Formula	Symmetry	Theory	Mean atomic volume [Å3/atom]	experiment
GaF	P4/nmm	r2SCAN+D4	15	-
tetragonal LaRhGe	I41md, tetragonal	r²SCAN	23	-
monoclinic Nd2Ti2O7	P21, monoclinic	GGA-PBEsol	12	volume 12.26 Å³/atom (293 K, diffraction)
orthorhombic ScNiGe	Pnma, orthorhombic	r2SCAN+rVV10	15	-
monoclinic Sr3OI3Cl	P21/m, monoclinic	r2SCAN+rVV10	33	-
hexagonal CaTiO2	P-6m2, hexagonal	r²SCAN	11	-
tetragonal Li4NpO5	I4/m, tetragonal	r²SCAN	10	-
hexagonal ZrNiAl	P-62m, hexagonal	LDA	15	-
tetragonal MgNH	P4/nmm, tetragonal	r²SCAN	11	MgNH (P6/m): volume 11.87 Å³/atom (300 K, diffraction)
cubic Ba2PbSbO6	Fm-3m, cubic	r²SCAN	16	-
hexagonal V5P3	P63/mcm, hexagonal	r²SCAN	12	-
SrCaPd2H4	P4mm	r²SCAN	13	-
triclinic Na2S2O8	P-1, triclinic	r²SCAN	13	volume 12.66 Å³/atom (150 K, diffraction)
cubic TiRh7	Fm-3m, cubic	r²SCAN	14	-
GaAlCl4	P4/n	r2SCAN+D4	27	-
tetragonal B5H9	I4mm, tetragonal	r2SCAN+rVV10	9	volume 9.85 Å³/atom (diffraction)
GeSF2	I-4m2	r2SCAN+D4	17	-
tetragonal AgZn2InS4	I-42m, tetragonal	r²SCAN	22	-
orthorhombic InAl2N3	Cmc21, orthorhombic	r2SCAN+rVV10	12	-
calcite-type InBO3	R-3c, rhombohedral	HSE	10	volume 10.36 Å³/atom (296 K, diffraction)
tetragonal BaSrBe4N4	P4/m, tetragonal	r²SCAN	13	-
monoclinic Nb3AsTeI5	Pm, monoclinic	LDA	31	-
beta-Li2ZrCl6	C2/m, monoclinic	r2SCAN+rVV10	22	-
CuMgAsSe4	I-4	r2SCAN+rVV10	24	-
cubic SrB3C3	Pm-3n, cubic	r²SCAN	8	-
BaZrN2	P4/nmm	r²SCAN	18	-
triclinic P2TeO7	P-1, triclinic	r2SCAN+rVV10	13	-
Na2UTe2O10	C2/m	r²SCAN	14	-
tetragonal Na2CaHg	P4mm, tetragonal	r2SCAN+rVV10	31	-
orthorhombic CaGa2Br4	Cmmm, orthorhombic	r2SCAN+D3	35	-
Th3P4-type La3S4	-	r2SCAN+rVV10	24	volume 23.76 Å³/atom (diffraction)
Rb2AgBiBr6	I4/m	r2SCAN+rVV10	34	-